Simulation summary

Within WC, the (110) surface of HfPd2Ag in P4/mmm (12.0-Å-thick slab) is found to have a N(E) within ~0.2 eV of EF of 0.405 states/eV per atom.

Within r2SCAN meta-GGA, Sr2Zn3 in Cmce is found to have a N(E) within ~0.2 eV of EF of 0.578 states/eV per atom.

Within TM, the (110) surface of RhPdNiAl in F-43m (4.2-Å-thick slab) is found to have a N(E) within ~0.2 eV of EF of 0.987 states/eV per atom, a spin polarization near the Fermi level of -62.27 % and a highest spin moment of any atom of 0.701 μB.

Within BEEF-vdW, a (100)-oriented film of Hf3Al2 (~11 Å thick, outermost Al replaced by Sn) is found to have a N(E) within ~0.2 eV of EF of 0.977 states/eV per atom.

The (001) surface of Pd2Te in I4/mmm (12.3-Å-thick slab) was studied in vdW-DF3-opt2, where its N(E) within ~0.2 eV of EF equals 0.559 states/eV per atom.

Ti2MoPd in Fm-3m was studied in EV93, where its N(E) within ~0.2 eV of EF equals 0.468 states/eV per atom and its average electron speed at the Fermi level equals 3.739 10⁵ m/s.

Within HSE06 hybrid DFT, the (110) surface of Ru2GeSn in P4/mmm (8.7 Å film) is found to have a N(E) within ~0.2 eV of EF of 0.375 states/eV per atom.

The (10-10) surface of TaIrAl in P-62m (19.3-Å-thick slab) was studied in r2SCAN meta-GGA, where its N(E) within ~0.2 eV of EF equals 0.520 states/eV per atom.

Within MGGAC, the (11-20) surface of AuInBi in P63mc (9.0-Å-thick slab) is found to have a N(E) within ~0.2 eV of EF of 0.338 states/eV per atom.

YHfCu4 in P4/mmm was studied in DFT (PBEsol), where its N(E) within ~0.2 eV of EF equals 0.444 states/eV per atom.

Within DFT (PBEsol), the (11-20) surface of YZr3C2S2 in P3m1 (5.2-Å-thick slab) is found to have a N(E) within ~0.2 eV of EF of 0.625 states/eV per atom.

Mn3Pt in Pm-3m was studied in r2SCAN meta-GGA, where its N(E) within ~0.2 eV of EF equals 0.751 states/eV per atom, its average electron speed at the Fermi level equals 3.403 10⁵ m/s, its spin polarization near the Fermi level equals -60.76 % and its highest spin moment of any atom equals 4.024 μB. As measured, it has an ordered moment of 3 μB (for Mn, give or take 0.3, at 77 K, by neutron diffraction, on a powder).

Within MS0, the (100) surface of BaMgGaSn2 in I-4m2 (7.0-Å-thick slab) is found to have a N(E) within ~0.2 eV of EF of 0.450 states/eV per atom.

Within AM05, the (101) surface of Ti3Mo2Zn in P4/mmm (6.0-Å-thick slab) (remark: doubtful: the average over energy may be far from the value at the Fermi level itself, and can even change the other way) is found to have a N(E) within ~0.2 eV of EF of 1.150 states/eV per atom.

The (110) surface of Mg4MnPd5 in P4/mmm (6.4-Å-thick slab) was studied in HSE06 hybrid DFT (remark: not the ground state; doubtful), where its N(E) within ~0.2 eV of EF equals 0.417 states/eV per atom.

Within r2SCAN+SOC, VRuGa in I4mm is found to have a N(E) within ~0.2 eV of EF of 0.471 states/eV per atom and an average electron speed at the Fermi level of 3.380 10⁵ m/s.

Within rVV10, Hf3S2SeTe3 in P31m is found to have a N(E) within ~0.2 eV of EF of 0.201 states/eV per atom, a Hill-averaged shear modulus GH of 19.92 GPa, a Hill-averaged Young's modulus of 49.51 GPa, a C11 of 93.13 GPa, a C12 of 19.78 GPa and a C13 of 12.17 GPa.

The (11-20) surface of SrNiCuSi in P-6m2 (10.1-Å-thick slab) was studied in HISS, where its N(E) within ~0.2 eV of EF equals 0.418 states/eV per atom.

Within DFT-LDA, Mg3Au2Ag2 in R-3m is found to have a N(E) within ~0.2 eV of EF of 0.284 states/eV per atom.

Within HSEsol, the (001) surface of Mg8PdAu2 in Immm (6.2-Å-thick slab) (remark: doubtful) is found to have a N(E) within ~0.2 eV of EF of 0.320 states/eV per atom.

Within HSE06 hybrid DFT, the (100) surface of Ti2Pd2Ag in P4/mbm (14.8-Å-thick slab) is found to have a N(E) within ~0.2 eV of EF of 0.613 states/eV per atom.

LaHfAs2 in R-3m was studied in optB86b-vdW, where its N(E) within ~0.2 eV of EF equals 0.412 states/eV per atom and its average electron speed at the Fermi level equals 5.908 10⁵ m/s.

Within HSE06 hybrid DFT, the (100) surface of Mn4Co3Ni in I4/mmm (6.0-Å-thick slab) is found to have a N(E) within ~0.2 eV of EF of 0.259 states/eV per atom and a highest spin moment of any atom of 3.978 μB.

Within DFT (PBEsol), the (110) surface of AuGeP2 in I-42d (5.9-Å-thick slab) is found to have a N(E) within ~0.2 eV of EF of 0.620 states/eV per atom.